## Zr₁₅MnO₃₂ (P1, triclinic)
r2SCAN, with HSE06's ε∞ results
ε(0): 25.5

## Sn₂Ca₃O₇ (Cmc2₁, orthorhombic)
DFT-r2SCAN results
ε(0): 13.5

## ZrSnO3 (R-3)
HSE06+D3 results
ε(0): 15.8

## NdCrO3 (Pnma)
r2SCAN, with HSE06's ε∞ results
ε(0): 17.5

## MgGeO₃ ilmenite
DFT-HSE06 results
ε(0): 10.3
observed: MgGeO3 (Pbca): static permittivity = 6.8 (polycrystal, microwave dielectric measurement)

## monoclinic FeAsO₄
r2SCAN+rVV10, with HSE06's ε∞ results
ε(0): 10.0

## rhombohedral AlBiO₃
DFT-r2SCAN results
ε(0): 47.7
observed: static permittivity = 94.2 (rhombohedral, ceramic, 298 K)

## spinel Ga₂ZnO₄ (Fd-3m, cubic)
DFT-r2SCAN results
ε(0): 10.5
observed: static permittivity = 10.5 (microwave Hakki-Coleman resonator)

## Ta₄Ag₂O₁₁ (R-3c, rhombohedral)
DFT-HSE06 results
ε(0): 74.6

## Hg3W2O9 (P21/m)
DFT-HSE06 results
ε(0): 6.8

## WGd₂O₆ (P2₁2₁2₁, orthorhombic)
r2SCAN, with HSE06's ε∞ results
ε(0): 19.0

## La2B4O9 (P-1)
DFT-HSE06 results
ε(0): 11.4

## Zr₃Ca₂O₈ (C2/m, monoclinic)
DFT-r2SCAN results
ε(0): 16.3

## TaGaO₄ (Pnc2, orthorhombic)
DFT-r2SCAN results
ε(0): 23.3

## ordered Ba₀.₇₅Sr₀.₂₅La₂F₈ (P1, triclinic)
PBE0 results
ε(0): 15.2

## InGa2AlO6 (Cm)
DFT-r2SCAN results
ε(0): 10.4

## W₂Ba₃O₉ (R-3c, rhombohedral)
DFT-HSE06 results
ε(0): 20.3

## Ho3TaO7 (C2221)
DFT-r2SCAN results
ε(0): 21.9

## beta-ThSiO₄
DFT-r2SCAN results
ε(0): 17.5

## rhombohedral WLaN₃
DFT-HSE06 results
ε(0): 72.8

## zircon-type YAsO4 (I41/amd)
DFT-HSE06 results
ε(0): 9.3

## ScGa(BO3)2 (R-3)
DFT-r2SCAN results
ε(0): 11.7

## Ca2BiVO6 (Cmc21)
DFT-HSE06 results
ε(0): 11.8
observed: static permittivity = 11.9 (by microwave resonance, on a polycrystal)

## wolframite-type MgWO4 (P2/c)
r2SCAN+U results
ε(0): 13.3
observed: static permittivity = 18 (298 K, eps22 component, 5-500 kHz)

## BiLaCaSrO₆ (Pc, monoclinic)
DFT-r2SCAN results
ε(0): 19.1

## ZnGeO₃ ilmenite
DFT-r2SCAN results
ε(0): 14.1

## MgTa2O6 (P42/mnm)
DFT-HSE06 results
ε(0): 30.6
observed: static permittivity = 30.3 (ceramic, at microwave frequency)

## ordered Hf₀.₅Ti₀.₅O₂ (P2₁2₁2, orthorhombic)
DFT-r2SCAN results
ε(0): 62.4
observed: Hf0.5Ti0.5O2 (phase not stated): static permittivity = 34.6 (ceramic, furnace-cooled (low) form)

## cobalt blue (Al₂CoO₄)
r2SCAN+U, with HSE06's ε∞ results
ε(0): 8.7
observed: static permittivity = 9.34 (polycrystal, microwave dielectric measurement)

## sillenite-type Bi₁₂GeO₂₀
DFT-r2SCAN results
ε(0): 37.5
observed: static permittivity = 40 (sillenite, 298 K)

## La2Si3O9 (P63/m)
DFT-r2SCAN results
ε(0): 9.1

## zircon ThGeO₄
DFT-HSE06 results
ε(0): 13.2